Simulation summary

Cs3K7Sn4Te17Zn4 in R3m, no. 160, temperature: 300; Boltzmann equation in PET-MAD, on a structure that the potential relaxed and DFT didn't; share of the lattice thermal conductivity that is tunnelling between modes at 300 K by the Boltzmann equation in a learned potential 53.00 %; share of the heat-carrying phonons' scattering that is by four-phonon collisions at 300 K by the Boltzmann equation in a learned potential 10.0 %; free path beyond which half of the heat is carried at 300 K by the Boltzmann equation in a learned potential 14.7 nm; lattice thermal conductivity along a at 300 K by the Boltzmann equation in a learned potential 0.24 W/(m K); lattice thermal conductivity along b at 300 K by the Boltzmann equation in a learned potential 0.24 W/(m K); lattice thermal conductivity along c at 300 K by the Boltzmann equation in a learned potential 0.25 W/(m K)
Hg3O6Te in R-3, no. 148, temperature: 300; Boltzmann equation in PET-OMat, on a structure that the potential relaxed and DFT didn't; share of the lattice thermal conductivity that is tunnelling between modes at 300 K by the Boltzmann equation in a learned potential 6.55 %; share of the heat-carrying phonons' scattering that is by four-phonon collisions at 300 K by the Boltzmann equation in a learned potential 23.2 %; free path beyond which half of the heat is carried at 300 K by the Boltzmann equation in a learned potential 10.3 nm; lattice thermal conductivity along a at 300 K by the Boltzmann equation in a learned potential 3.09 W/(m K); lattice thermal conductivity along b at 300 K by the Boltzmann equation in a learned potential 3.09 W/(m K); lattice thermal conductivity along c at 300 K by the Boltzmann equation in a learned potential 2.14 W/(m K)
NiAl2O4 in Imma, temperature: 300; Boltzmann equation in PET-OMat, on a structure that the potential relaxed and DFT didn't; share of the lattice thermal conductivity that is tunnelling between modes at 300 K by the Boltzmann equation in a learned potential 1.51 %; share of the heat-carrying phonons' scattering that is by four-phonon collisions at 300 K by the Boltzmann equation in a learned potential 2.5 %; free path beyond which half of the heat is carried at 300 K by the Boltzmann equation in a learned potential 125.7 nm; lattice thermal conductivity along a at 300 K by the Boltzmann equation in a learned potential 32.59 W/(m K); lattice thermal conductivity along b at 300 K by the Boltzmann equation in a learned potential 31.66 W/(m K); lattice thermal conductivity along c at 300 K by the Boltzmann equation in a learned potential 32.97 W/(m K)
Al2AuRbTe4 in C2/c, no. 15, temperature: 300; Boltzmann equation in PET-MAD, on a structure that the potential relaxed and DFT didn't; share of the lattice thermal conductivity that is tunnelling between modes at 300 K by the Boltzmann equation in a learned potential 51.05 %; share of the heat-carrying phonons' scattering that is by four-phonon collisions at 300 K by the Boltzmann equation in a learned potential 13.8 %; free path beyond which half of the heat is carried at 300 K by the Boltzmann equation in a learned potential 10.4 nm; lattice thermal conductivity along a at 300 K by the Boltzmann equation in a learned potential 0.28 W/(m K); lattice thermal conductivity along b at 300 K by the Boltzmann equation in a learned potential 0.20 W/(m K); lattice thermal conductivity along c at 300 K by the Boltzmann equation in a learned potential 0.23 W/(m K)
Cs2MnO3 in Cmce, no. 64, temperature: 300; Boltzmann equation in PET-OMat, on a structure that the potential relaxed and DFT didn't; share of the lattice thermal conductivity that is tunnelling between modes at 300 K by the Boltzmann equation in a learned potential 24.59 %; share of the heat-carrying phonons' scattering that is by four-phonon collisions at 300 K by the Boltzmann equation in a learned potential 12.3 %; free path beyond which half of the heat is carried at 300 K by the Boltzmann equation in a learned potential 3.1 nm; lattice thermal conductivity along a at 300 K by the Boltzmann equation in a learned potential 1.02 W/(m K); lattice thermal conductivity along b at 300 K by the Boltzmann equation in a learned potential 0.47 W/(m K); lattice thermal conductivity along c at 300 K by the Boltzmann equation in a learned potential 0.49 W/(m K)
AlMgSbTe in Pna21, no. 33, temperature: 300; Boltzmann equation in PET-MAD, on a structure that the potential relaxed and DFT didn't; share of the lattice thermal conductivity that is tunnelling between modes at 300 K by the Boltzmann equation in a learned potential 0.61 %; share of the heat-carrying phonons' scattering that is by four-phonon collisions at 300 K by the Boltzmann equation in a learned potential 11.5 %; free path beyond which half of the heat is carried at 300 K by the Boltzmann equation in a learned potential 184.3 nm; lattice thermal conductivity along a at 300 K by the Boltzmann equation in a learned potential 9.32 W/(m K); lattice thermal conductivity along b at 300 K by the Boltzmann equation in a learned potential 10.05 W/(m K); lattice thermal conductivity along c at 300 K by the Boltzmann equation in a learned potential 12.23 W/(m K)
NaO2Ta in P-6m2, no. 187, temperature: 300; Boltzmann equation in PET-MAD, on a structure that the potential relaxed and DFT didn't; share of the lattice thermal conductivity that is tunnelling between modes at 300 K by the Boltzmann equation in a learned potential 0.00 %; share of the heat-carrying phonons' scattering that is by four-phonon collisions at 300 K by the Boltzmann equation in a learned potential 8.0 %; free path beyond which half of the heat is carried at 300 K by the Boltzmann equation in a learned potential 68.2 nm; lattice thermal conductivity along a at 300 K by the Boltzmann equation in a learned potential 61.51 W/(m K); lattice thermal conductivity along b at 300 K by the Boltzmann equation in a learned potential 61.51 W/(m K); lattice thermal conductivity along c at 300 K by the Boltzmann equation in a learned potential 8.47 W/(m K)
Be2SiO4 in R-3, temperature: 300, grain: 20; Boltzmann equation in PET-MAD, on a structure that the potential relaxed and DFT didn't; share of the lattice thermal conductivity that is tunnelling between modes at 300 K by the Boltzmann equation in a learned potential 2.00 %; share of the heat-carrying phonons' scattering that is by four-phonon collisions at 300 K by the Boltzmann equation in a learned potential 3.0 %; free path beyond which half of the heat is carried at 300 K by the Boltzmann equation in a learned potential 179.2 nm; lattice thermal conductivity along a at 300 K by the Boltzmann equation in a learned potential 49.25 W/(m K); lattice thermal conductivity along b at 300 K by the Boltzmann equation in a learned potential 49.25 W/(m K); lattice thermal conductivity along c at 300 K by the Boltzmann equation in a learned potential 81.11 W/(m K)
magnesium ditantalate in P42/mnm, no. 136, temperature: 300; Boltzmann equation in PET-MAD, on a structure that the potential relaxed and DFT didn't; share of the lattice thermal conductivity that is tunnelling between modes at 300 K by the Boltzmann equation in a learned potential 17.16 %; share of the heat-carrying phonons' scattering that is by four-phonon collisions at 300 K by the Boltzmann equation in a learned potential 11.5 %; free path beyond which half of the heat is carried at 300 K by the Boltzmann equation in a learned potential 7.1 nm; lattice thermal conductivity along a at 300 K by the Boltzmann equation in a learned potential 3.72 W/(m K); lattice thermal conductivity along b at 300 K by the Boltzmann equation in a learned potential 3.72 W/(m K); lattice thermal conductivity along c at 300 K by the Boltzmann equation in a learned potential 3.93 W/(m K)
Y2Sc2Te3Se2S2 in P-1, temperature: 300; Boltzmann equation in PET-MAD, on a structure that the potential relaxed and DFT didn't; share of the lattice thermal conductivity that is tunnelling between modes at 300 K by the Boltzmann equation in a learned potential 6.54 %; share of the heat-carrying phonons' scattering that is by four-phonon collisions at 300 K by the Boltzmann equation in a learned potential 7.1 %; free path beyond which half of the heat is carried at 300 K by the Boltzmann equation in a learned potential 14.0 nm; lattice thermal conductivity along a at 300 K by the Boltzmann equation in a learned potential 2.91 W/(m K); lattice thermal conductivity along b at 300 K by the Boltzmann equation in a learned potential 2.75 W/(m K); lattice thermal conductivity along c at 300 K by the Boltzmann equation in a learned potential 1.14 W/(m K)
ordered Mg0.375Zn0.625O in P3m1, no. 156, temperature: 300; Boltzmann equation in PET-MAD, on a structure that the potential relaxed and DFT didn't; share of the lattice thermal conductivity that is tunnelling between modes at 300 K by the Boltzmann equation in a learned potential 1.00 %; share of the heat-carrying phonons' scattering that is by four-phonon collisions at 300 K by the Boltzmann equation in a learned potential 7.0 %; free path beyond which half of the heat is carried at 300 K by the Boltzmann equation in a learned potential 60.1 nm; lattice thermal conductivity along a at 300 K by the Boltzmann equation in a learned potential 36.84 W/(m K); lattice thermal conductivity along b at 300 K by the Boltzmann equation in a learned potential 36.84 W/(m K); lattice thermal conductivity along c at 300 K by the Boltzmann equation in a learned potential 15.68 W/(m K)
Mg2Pt3O8 in R-3m, temperature: 300; Boltzmann equation in PET-MAD, on a structure that the potential relaxed and DFT didn't; share of the lattice thermal conductivity that is tunnelling between modes at 300 K by the Boltzmann equation in a learned potential 1.92 %; share of the heat-carrying phonons' scattering that is by four-phonon collisions at 300 K by the Boltzmann equation in a learned potential 5.1 %; free path beyond which half of the heat is carried at 300 K by the Boltzmann equation in a learned potential 62.4 nm; lattice thermal conductivity along a at 300 K by the Boltzmann equation in a learned potential 23.22 W/(m K); lattice thermal conductivity along b at 300 K by the Boltzmann equation in a learned potential 23.22 W/(m K); lattice thermal conductivity along c at 300 K by the Boltzmann equation in a learned potential 9.77 W/(m K)
CdCsSb in P213, no. 198, temperature: 300; Boltzmann equation in PET-MAD, on a structure that the potential relaxed and DFT didn't; share of the lattice thermal conductivity that is tunnelling between modes at 300 K by the Boltzmann equation in a learned potential 6.00 %; share of the heat-carrying phonons' scattering that is by four-phonon collisions at 300 K by the Boltzmann equation in a learned potential 13.0 %; free path beyond which half of the heat is carried at 300 K by the Boltzmann equation in a learned potential 28.6 nm; lattice thermal conductivity along a at 300 K by the Boltzmann equation in a learned potential 1.15 W/(m K); lattice thermal conductivity along b at 300 K by the Boltzmann equation in a learned potential 1.15 W/(m K); lattice thermal conductivity along c at 300 K by the Boltzmann equation in a learned potential 1.15 W/(m K)
La2MgO6Sn in P21/c, no. 14, temperature: 300; Boltzmann equation in PET-MAD, on a structure that the potential relaxed and DFT didn't; share of the lattice thermal conductivity that is tunnelling between modes at 300 K by the Boltzmann equation in a learned potential 9.80 %; share of the heat-carrying phonons' scattering that is by four-phonon collisions at 300 K by the Boltzmann equation in a learned potential 2.7 %; free path beyond which half of the heat is carried at 300 K by the Boltzmann equation in a learned potential 49.4 nm; lattice thermal conductivity along a at 300 K by the Boltzmann equation in a learned potential 4.34 W/(m K); lattice thermal conductivity along b at 300 K by the Boltzmann equation in a learned potential 4.15 W/(m K); lattice thermal conductivity along c at 300 K by the Boltzmann equation in a learned potential 3.95 W/(m K)
Mg4O12TiW2 in R-3, no. 148, temperature: 300; Boltzmann equation in PET-MAD, on a structure that the potential relaxed and DFT didn't; share of the lattice thermal conductivity that is tunnelling between modes at 300 K by the Boltzmann equation in a learned potential 25.13 %; share of the heat-carrying phonons' scattering that is by four-phonon collisions at 300 K by the Boltzmann equation in a learned potential 8.6 %; free path beyond which half of the heat is carried at 300 K by the Boltzmann equation in a learned potential 16.9 nm; lattice thermal conductivity along a at 300 K by the Boltzmann equation in a learned potential 3.23 W/(m K); lattice thermal conductivity along b at 300 K by the Boltzmann equation in a learned potential 3.23 W/(m K); lattice thermal conductivity along c at 300 K by the Boltzmann equation in a learned potential 3.05 W/(m K)
yttrium oxide fluoride in P4/nmm, no. 129, temperature: 300, grain: 20; Boltzmann equation in PET-MAD, on a structure that the potential relaxed and DFT didn't; share of the lattice thermal conductivity that is tunnelling between modes at 300 K by the Boltzmann equation in a learned potential 9.00 %; share of the heat-carrying phonons' scattering that is by four-phonon collisions at 300 K by the Boltzmann equation in a learned potential 8.0 %; free path beyond which half of the heat is carried at 300 K by the Boltzmann equation in a learned potential 4.2 nm; lattice thermal conductivity along a at 300 K by the Boltzmann equation in a learned potential 7.02 W/(m K); lattice thermal conductivity along b at 300 K by the Boltzmann equation in a learned potential 7.02 W/(m K); lattice thermal conductivity along c at 300 K by the Boltzmann equation in a learned potential 3.87 W/(m K)
Lu2O4 in C2/m, no. 12, temperature: 300; Boltzmann equation in PET-MAD, on a structure that the potential relaxed and DFT didn't; share of the lattice thermal conductivity that is tunnelling between modes at 300 K by the Boltzmann equation in a learned potential 1.15 %; share of the heat-carrying phonons' scattering that is by four-phonon collisions at 300 K by the Boltzmann equation in a learned potential 3.7 %; free path beyond which half of the heat is carried at 300 K by the Boltzmann equation in a learned potential 43.9 nm; lattice thermal conductivity along a at 300 K by the Boltzmann equation in a learned potential 17.02 W/(m K); lattice thermal conductivity along b at 300 K by the Boltzmann equation in a learned potential 17.44 W/(m K); lattice thermal conductivity along c at 300 K by the Boltzmann equation in a learned potential 13.32 W/(m K)
AgAs2AuTe2 in P21/c, no. 14, temperature: 300; Boltzmann equation in PET-MAD, on a structure that the potential relaxed and DFT didn't; share of the lattice thermal conductivity that is tunnelling between modes at 300 K by the Boltzmann equation in a learned potential 13.09 %; share of the heat-carrying phonons' scattering that is by four-phonon collisions at 300 K by the Boltzmann equation in a learned potential 17.4 %; free path beyond which half of the heat is carried at 300 K by the Boltzmann equation in a learned potential 18.2 nm; lattice thermal conductivity along a at 300 K by the Boltzmann equation in a learned potential 1.02 W/(m K); lattice thermal conductivity along b at 300 K by the Boltzmann equation in a learned potential 0.57 W/(m K); lattice thermal conductivity along c at 300 K by the Boltzmann equation in a learned potential 1.13 W/(m K)
GeO8Pd3 in R-3m, no. 166, temperature: 300; Boltzmann equation in PET-MAD, on a structure that the potential relaxed and DFT didn't; share of the lattice thermal conductivity that is tunnelling between modes at 300 K by the Boltzmann equation in a learned potential 1.00 %; share of the heat-carrying phonons' scattering that is by four-phonon collisions at 300 K by the Boltzmann equation in a learned potential 3.0 %; free path beyond which half of the heat is carried at 300 K by the Boltzmann equation in a learned potential 191.1 nm; lattice thermal conductivity along a at 300 K by the Boltzmann equation in a learned potential 41.69 W/(m K); lattice thermal conductivity along b at 300 K by the Boltzmann equation in a learned potential 41.69 W/(m K); lattice thermal conductivity along c at 300 K by the Boltzmann equation in a learned potential 52.46 W/(m K)
ZnGa2GeN4 in I-4, temperature: 300; Boltzmann equation in PET-MAD, on a structure that the potential relaxed and DFT didn't; share of the lattice thermal conductivity that is tunnelling between modes at 300 K by the Boltzmann equation in a learned potential 0.20 %; share of the heat-carrying phonons' scattering that is by four-phonon collisions at 300 K by the Boltzmann equation in a learned potential 3.5 %; free path beyond which half of the heat is carried at 300 K by the Boltzmann equation in a learned potential 296.4 nm; lattice thermal conductivity along a at 300 K by the Boltzmann equation in a learned potential 86.48 W/(m K); lattice thermal conductivity along b at 300 K by the Boltzmann equation in a learned potential 86.48 W/(m K); lattice thermal conductivity along c at 300 K by the Boltzmann equation in a learned potential 83.73 W/(m K)
MnCO3 in R-3c, temperature: 300; Boltzmann equation in PET-OMat, on a structure that the potential relaxed and DFT didn't; share of the lattice thermal conductivity that is tunnelling between modes at 300 K by the Boltzmann equation in a learned potential 6.00 %; share of the heat-carrying phonons' scattering that is by four-phonon collisions at 300 K by the Boltzmann equation in a learned potential 11.0 %; free path beyond which half of the heat is carried at 300 K by the Boltzmann equation in a learned potential 12.1 nm; lattice thermal conductivity along a at 300 K by the Boltzmann equation in a learned potential 5.72 W/(m K); lattice thermal conductivity along b at 300 K by the Boltzmann equation in a learned potential 5.72 W/(m K); lattice thermal conductivity along c at 300 K by the Boltzmann equation in a learned potential 6.09 W/(m K) [measured: thermal conductivity = 3.85 W/(m K) (polycrystal, 97% dense, 304 K, measured on a machined disk)]
Pd3Pt3TeSe4S in P42, temperature: 300; Boltzmann equation in PET-MAD, on a structure that the potential relaxed and DFT didn't; share of the lattice thermal conductivity that is tunnelling between modes at 300 K by the Boltzmann equation in a learned potential 5.08 %; share of the heat-carrying phonons' scattering that is by four-phonon collisions at 300 K by the Boltzmann equation in a learned potential 10.5 %; free path beyond which half of the heat is carried at 300 K by the Boltzmann equation in a learned potential 88.1 nm; lattice thermal conductivity along a at 300 K by the Boltzmann equation in a learned potential 4.01 W/(m K); lattice thermal conductivity along b at 300 K by the Boltzmann equation in a learned potential 4.01 W/(m K); lattice thermal conductivity along c at 300 K by the Boltzmann equation in a learned potential 3.68 W/(m K)
Mg2ZnO3 in P-3m1, temperature: 300; Boltzmann equation in PET-MAD, on a structure that the potential relaxed and DFT didn't; share of the lattice thermal conductivity that is tunnelling between modes at 300 K by the Boltzmann equation in a learned potential 4.73 %; share of the heat-carrying phonons' scattering that is by four-phonon collisions at 300 K by the Boltzmann equation in a learned potential 7.7 %; free path beyond which half of the heat is carried at 300 K by the Boltzmann equation in a learned potential 10.3 nm; lattice thermal conductivity along a at 300 K by the Boltzmann equation in a learned potential 13.15 W/(m K); lattice thermal conductivity along b at 300 K by the Boltzmann equation in a learned potential 13.15 W/(m K); lattice thermal conductivity along c at 300 K by the Boltzmann equation in a learned potential 8.64 W/(m K)
GeN2Si2 in Cmc21, no. 36, temperature: 300; Boltzmann equation in PET-MAD, on a structure that the potential relaxed and DFT didn't; share of the lattice thermal conductivity that is tunnelling between modes at 300 K by the Boltzmann equation in a learned potential 1.00 %; share of the heat-carrying phonons' scattering that is by four-phonon collisions at 300 K by the Boltzmann equation in a learned potential 5.0 %; free path beyond which half of the heat is carried at 300 K by the Boltzmann equation in a learned potential 127.3 nm; lattice thermal conductivity along a at 300 K by the Boltzmann equation in a learned potential 23.60 W/(m K); lattice thermal conductivity along b at 300 K by the Boltzmann equation in a learned potential 37.67 W/(m K); lattice thermal conductivity along c at 300 K by the Boltzmann equation in a learned potential 47.22 W/(m K)